Calculated properties

Crystal; Space group; System; Functional; Remark; Result; expt.
FeMnPt6; P4/mmm, No. 123; -; SevenNet-l3i5 (machine-learned potential); -; ΔHf -0.3 eV per atom; -
Mn; Im-3m; -; PBE; -; "c44 124.0 GPa; Poisson's ratio (Voigt–Reuss–Hill average) 0.398"; Mn (cubic): Poisson's ratio = 0.24
NiSb (nickel antimonide); F-43m, No. 216; -; PBEsol; -; "density of electronic states g(E) within roughly 0.2 eV on either side of the Fermi level 0.806 states/eV per atom; Fermi-surface average of vF 7.013 10⁵ m/s; total energy with respect to the P63/mmc structure 548.5 meV/atom"; -
MoSi4Ti2V; Pmm2, No. 25; -; PBE; doubtful; "unit cell dimension a 3.012 angstrom; b-axis lattice constant 8.058 angstrom; lattice parameter c 4.763 angstrom"; -
zinc-blende ZnO; -; -; LDA; -; "density 5.948 g/cm³; nearest-neighbor distance averaged over all atoms 1.947 angstrom; unit cell dimension a 4.496 angstrom; minimum distance from Zn to any other atom 1.947 angstrom"; "a = 4.47 Å (zinc-blende); ZnO (zincite, P63mc): density = 5.6 g/cm³"
Ag2KPS4; I-42m, No. 121; under 2 GPa pressure; PBEsol+D3; -; average electron effective mass 0.22 m0; -
Al2AsInP2; Cm, No. 8; -; r2SCAN; -; ΔHf -0.6 eV per atom; -
BN (boron nitride); P-6m2, No. 187; biaxially strained by +1% in the (0001) plane; rev-vdW-DF2; without LO-TO splitting; maximum zone-center phonon frequency (no LO-TO splitting) 1291 cm^-1; unstrained BN (hexagonal, P63/mmc): highest zone-centre phonon = 1370 cm⁻¹ (Lorentz oscillator parameters from literature infrared data)